Computed values

Q: What does HISS+SOC give for Ta3VMo2 in P4/mmm?
A: The theoretical band gap E$_{g}$ is 0.0 eV.

Q: What does LDA give for tetragonal Rb$_{2}$ZrCl$_{4}$Br$_{2}$ in I4/m, tetragonal?
A: The E$_{form}$ is -2.1 eV/atom.

Task: estimate the rVV10 result for rhombohedral PbBrI in R$\bar{3}$m, rhombohedral (at 1 GPa).
Answer: volume per atom 37 Å^3/atom

Task: estimate the PBEsol result for Mg2CdZnS4 in Cm.
Answer: polycrystalline shear wave velocity 2.457 km s⁻¹ and θ$_{D}$ from elastic constants 292.8 K

Q: What does HISS give for tetragonal CaPtGeSi$_{2}$ in I4mm, tetragonal?
A: The volume per atom is 18 Å^3/atom.

Task: estimate the r2SCAN result for tetragonal AuAl$_{3}$As$_{2}$Se$_{2}$ in P$\bar{4}$m2, tetragonal (remark: doubtful).
Answer: mean electronic dielectric constant ε$_{∞}$ 8.227 and long-wavelength index of refraction (isotropic average) 2.868

Q: What does PBEsol give for rock-salt strontia (at 4 GPa)?
A: The volume per atom is 16 Å^3/atom.
In experiments on SrO (Fm-3m) at ambient pressure, the volume is 17.19 Å³/atom (298 K, diffraction).

Task: estimate the r2SCAN result for monoclinic CuAu$_{2}$ in C2/m, monoclinic (on the lattice of PdAu2).
Answer: lowest optical phonon frequency at Γ (imaginary shown as negative) 38.04 cm⁻¹